stishovite (SiO2), at 12 gigapascals
functional: rigid-ion Morse (force field)
average volume per atom: 8.0 Å^3/atom
measured: SiO2 (P42/mnm) at ambient pressure: volume 7.75 Å³/atom (diffraction)

ordered Ge0.3125Si0.6875 [No. 6]
functional: GLLB-SC
calculated E_gap: 0.81 eV

Ni9Pt2Pd [P4/mmm]
functional: r2SCAN meta-GGA
density of states within about 0.4 eV of the Fermi energy: 1.183 states/eV per atom
spin polarization P close to the Fermi level: -74.56 %
maximum local spin moment: 0.878 Bohr magnetons

ordered CdSe0.5Te0.5 [No. 160]
functional: r2SCAN meta-GGA
relative total energy (P3m1 phase taken as zero): -0.44 meV per atom